With PET-OMat-S (machine-learned potential), we obtain for ordered FeSe₀.₅Te₀.₅ (P6̄m2) an isotropic shear modulus μ (Hill approximation) of 16.38 GPa, an E_Hill of 45.04 GPa, a c11 of 111.1 GPa, a c12 of 76.37 GPa, a c13 of 40.07 GPa and a c33 of 59.29 GPa. With DFT (PBEsol), we obtain for Ti₂HfCN₂ (101̄0) (P3̄m1) (d_slab = 10.7 Å) a surface energy per unit area of 3.2 J m⁻². Calculations on the point defect Vac_O⁰ in MoO₃ (Pm3̄m) (32-atom supercell) with DFT (PBEsol) yield a mean radial displacement of the defect's first coordination shell (positive outward) of 0.101 Å and a largest host-atom relaxation distance of 0.104 Å. With DFT (PBEsol), we obtain for the (10-10) surface of wurtzite MgO (P63mc) (8.6 Å film) a VBM depth below vacuum of 5.5 eV. In the lab, MgO (Fm-3m) shows an ionisation energy of 6.7 eV (MIES). Calculations on MgLuYAl (110) (F4̄3m) (d_slab = 7.6 Å) with DFT (PBE) yield a N(E) within ~0.2 eV of EF of 0.714 states/eV per atom. Calculations on LaTaO4 (P2/c) with DFT (PBEsol) yield a volume of 14 Å³/atom. Experimentally, LaTaO4 (Cmc21) has a volume of 13.72 Å³/atom (diffraction). Calculations on the (010) surface of Nb2Se3 (P21/m) (6.9 Å film) with DFT (LDA) (remark: doubtful: it includes the strain energy of another functional's geometry) yield a surface energy per unit area of 1.1 J m⁻². With DFT (PBEsol), we obtain for TaWGeSi₃ (010) (Amm2) (d_slab = 9.2 Å) a N(E) within ~0.2 eV of EF of 0.578 states/eV per atom. Calculations on Bi4Se3S3 (P2/m) with SevenNet-l3i5+D3(BJ) (machine-learned potential) yield a formation energy of -0.4 eV/atom. Calculations on the (110) surface of zinc-blende AlAs (F-43m) (6.1 Å film) with DFT (PBE) yield a VBM depth below vacuum of 5.4 eV. As measured, AlAs (F-43m) has an ionisation energy of 6 eV. With DFT (LDA), we obtain for CrVP₂ (010) (Imm2) (d_slab = 7.9 Å) (remark: doubtful) an E_vac − EF of 5.0 eV. Calculations on a neutral N vacancy (site 3 of 6) in InGa2N3 (P3m1) (36-atom cell, from the pure elements) with PET-OMat-S (machine-learned potential) yield a formation energy E_f of 0.8 eV. Calculations on the point defect Mo_Se⁰ in MoSSe (P6̄m2) (24-atom supercell) with DFT (LDA) yield a calculated energy separation between the highest filled and lowest empty states of 0.000 eV. With DFT (LDA), we obtain for a (010) slab of cotunnite (PbCl₂) (Pnma) (d_slab = 4.5 Å) (remark: doubtful: it includes the strain energy of another functional's geometry) a surface energy per unit area of 0.2 J m⁻². With DFT (PBE), we obtain for monoclinic Ga₂Se₃ (010) (d_slab = 6.0 Å) a VBM depth below vacuum of 5.6 eV. With TPSS, we obtain for the point defect Au_Pt in cubic Laves phase CaPt₂ (25% Au-doped) a N(E) within ~0.4 eV of EF of 0.520 states/eV per atom.